DFT results

## Cd3BeTe4 (space group I-42m)
HSE06 results
calculated smallest valence-to-conduction band separation at the same k-point: 1.99 eV
mass per unit volume: 5.64 g/cm³
formation energy ΔE_cp relative to the most competing phases: 23 meV/atom

## CuPt-ordered Ga2AsP (space group R3m)
HSE06+D3 results
calculated smallest valence-to-conduction band separation at the same k-point: 2.02 eV
calculated electronic band gap E_g with SOC included: 1.87 eV
mass per unit volume: 4.89 g/cm³
formation energy ΔE_cp relative to the most competing phases: 12 meV/atom
experiment: Ga2AsP (alloy, F-43m): band gap 2.0 eV (300 K); GaP0.5As0.5 (alloy, F-43m): smallest direct gap 2.04 eV (polycrystal, 1e+17 carriers per cm³, 300 K, electroreflectance)

## Sr4BiNTe (space group I4mm)
HSE06 results
calculated smallest valence-to-conduction band separation at the same k-point: 1.61 eV